Computed values

Q: What does DFT-r2SCAN give for Y3PdNiCuIn3 in P-6?
A: The volume is 20.9 Å³/atom.

Task: estimate the rVV10 result for triclinic C₆H₆N₄O₂ in P1̄.
Answer: volume 9.1 Å³/atom
Experimentally, it has a volume of 9.31 Å³/atom (153 K, diffraction).

Task: estimate the DFT-HSE06 result for orthorhombic GeSi₇C₂ in Imm2.
Answer: volume 15.7 Å³/atom

Task: estimate the SCAN result for AgCd2InS4 in Cm.
Answer: volume 24.8 Å³/atom

Task: estimate the DFT-PBEsol result for monoclinic Rb₂Pt₄SeS₅ in Cm.
Answer: volume 24.3 Å³/atom

Task: estimate the r2SCAN+rVV10 result for trigonal LiRhSe₂ in P3̄m1 (under 16 GPa pressure).
Answer: volume 15.0 Å³/atom

Task: estimate the DFT-r2SCAN result for rhombohedral Li₃In₂ in R3̄m (biaxial ε∥ = +1%, (0001) plane).
Answer: volume 19.2 Å³/atom
Experiment gives unstrained Li3In2 (R-3m) a volume of 19.18 Å³/atom (diffraction).

Task: estimate the GAM result for tetragonal HfIr in P4/mmm.
Answer: volume 17.5 Å³/atom

Q: What does DFT-PBEsol give for trigonal Fe₆O in P3̄1m?
A: The volume is 10.6 Å³/atom.

Task: estimate the DFT-r2SCAN result for rhombohedral BeHg₂Zn₂Se₅ in R3m.
Answer: volume 24.1 Å³/atom

Task: estimate the MACE-MPA-0 (machine-learned potential) result for CaMgV4O10 in Amm2.
Answer: volume 14.1 Å³/atom

Task: estimate the OFR2 result for tetragonal VW₂ in I4/mmm.
Answer: volume 14.8 Å³/atom